compound  symmetry  theory  result  experiment
CoBeO2  I-42d  r2SCAN  calculated smallest direct gap 1.99 eV  -
β-manganese sulfide  F-43m  r2SCANh  calculated bandgap 3.2 eV  -
manganese(II) oxide  Pbca  r2SCAN  mean atomic volume 13 Å³/atom  MnO (Fm-3m): volume = 11.02 Å³/atom (diffraction)
palladium(II) bromide  R-3m  r2SCAN+rVV10  mean atomic volume 25 Å³/atom  PdBr2 (C2/c): volume = 27.39 Å³/atom (diffraction)